{"formula": "Hg₅MgSe₄Te₂", "sg": "P3m1", "case": "-1% biaxial strain in the (0001) plane", "xc": "PET-MAD-S 1.6 (machine-learned potential)", "volume per atom [Å^3/atom]": 30.8}
{"formula": "CdK₂GeO₄", "sg": "I4̄", "xc": "r2SCAN", "volume per atom [Å^3/atom]": 16.6}
{"formula": "CdZnPtRh", "sg": "Pmmm", "xc": "r2SCAN+D3(BJ)-ATM", "volume per atom [Å^3/atom]": 15.1}
{"formula": "rock-salt CaTe", "sg": "Fm-3m", "case": "-3.6% biaxial strain in the (001) plane", "observed": "unstrained CaTe (Fm-3m): volume = 31.93 Å³/atom (diffraction)", "xc": "PET-OMat-S (machine-learned potential)", "volume per atom [Å^3/atom]": 30.9}
{"formula": "Cd₅SSeTe₃", "sg": "R3m", "xc": "HISS", "volume per atom [Å^3/atom]": 31.4}
{"formula": "chalcopyrite CdGeP2", "sg": "I-42d", "observed": "volume = 22.15 Å³/atom (diffraction)", "xc": "HSE06", "volume per atom [Å^3/atom]": 22.5}
{"formula": "Ca2ReNi2", "sg": "C2/m", "xc": "r2SCAN", "volume per atom [Å^3/atom]": 18.9}
{"formula": "TiHfSi", "sg": "P4/nmm", "xc": "LDA", "volume per atom [Å^3/atom]": 16.3}
{"formula": "HgCd3Se2Te2", "sg": "Cmm2", "xc": "PET-OMat-S (machine-learned potential)", "volume per atom [Å^3/atom]": 33.2}
{"formula": "SnPt₈Ge", "sg": "C2/m", "xc": "WC", "volume per atom [Å^3/atom]": 17.0}
{"formula": "Cd₃MgS₂Se₂", "sg": "R3m", "case": "at 6 GPa", "xc": "r2SCAN", "volume per atom [Å^3/atom]": 24.1}
{"formula": "Ni₃CoS₄", "sg": "P4̄3m", "xc": "r2SCAN+rVV10", "volume per atom [Å^3/atom]": 16.1}
{"formula": "1T-PdSe₂", "observed": "PdSe2 (Pbca): volume = 21.20 Å³/atom (diffraction)", "xc": "BEEF-vdW", "volume per atom [Å^3/atom]": 21.3}
{"formula": "Ru2Si", "sg": "P-62m", "xc": "PBEsol", "volume per atom [Å^3/atom]": 13.2}
{"formula": "γ′-GaSe", "sg": "R-3m", "observed": "GaSe (P63/mmc): volume = 24.13 Å³/atom (diffraction)", "xc": "LDA", "volume per atom [Å^3/atom]": 23.6}
{"formula": "Zn₂Mg₂BeTe₅", "sg": "R3m", "xc": "HISS", "volume per atom [Å^3/atom]": 29.1}
{"formula": "In2GaBP3Sb", "sg": "Amm2", "xc": "PBEsol", "volume per atom [Å^3/atom]": 22.0}
{"formula": "Ga2S2Se", "sg": "I41md", "xc": "PET-OMAD-S (machine-learned potential)", "volume per atom [Å^3/atom]": 24.5}
{"formula": "antifluorite K2O", "sg": "Fm-3m", "observed": "volume = 22.22 Å³/atom (diffraction)", "xc": "PET-MAD-S 1.6+D3(BJ) (machine-learned potential)", "volume per atom [Å^3/atom]": 20.9}
{"formula": "Cd₂MgSeSTe", "sg": "Cm", "case": "+1% biaxial strain in the (001) plane", "xc": "PBEsol", "volume per atom [Å^3/atom]": 28.4}
{"formula": "AlCuAg", "sg": "I4mm", "xc": "HSEsol", "volume per atom [Å^3/atom]": 14.2}
{"formula": "CuAlSn2O6", "sg": "R3", "xc": "rigid-ion Morse (force field)", "volume per atom [Å^3/atom]": 10.4}
{"formula": "Ga₄PAs₃", "sg": "P3m1", "xc": "PBEsol", "volume per atom [Å^3/atom]": 22.0}
{"formula": "KBSiS4", "sg": "I-4", "xc": "r2SCAN", "volume per atom [Å^3/atom]": 22.3}
{"formula": "K2SeS", "sg": "P63mc", "xc": "PET-OMAD-S (machine-learned potential)", "volume per atom [Å^3/atom]": 30.9}
{"formula": "Ti₂CuRu", "sg": "Fm3̄m", "xc": "MS-B86bl", "volume per atom [Å^3/atom]": 14.5}
{"formula": "RuPt4", "sg": "I4/m", "xc": "PBEsol", "volume per atom [Å^3/atom]": 14.7}
{"formula": "SrCaSe4", "sg": "P2/c", "xc": "HSE06", "volume per atom [Å^3/atom]": 28.8}
{"formula": "W", "case": "+2.25% uniaxial strain along [110]", "observed": "unstrained W (Im-3m): volume = 15.85 Å³/atom (298 K, diffraction)", "xc": "GFN1-xTB (tight binding)", "volume per atom [Å^3/atom]": 17.3}
{"formula": "Pd₂Nb", "sg": "Immm", "case": "at 4 GPa", "xc": "r2SCAN", "volume per atom [Å^3/atom]": 15.3}
{"formula": "NiPt₂Hf", "sg": "P4/mmm", "xc": "r2SCAN", "volume per atom [Å^3/atom]": 15.0}
{"formula": "NiMoNbTa", "sg": "F4̄3m", "xc": "WC", "volume per atom [Å^3/atom]": 15.4}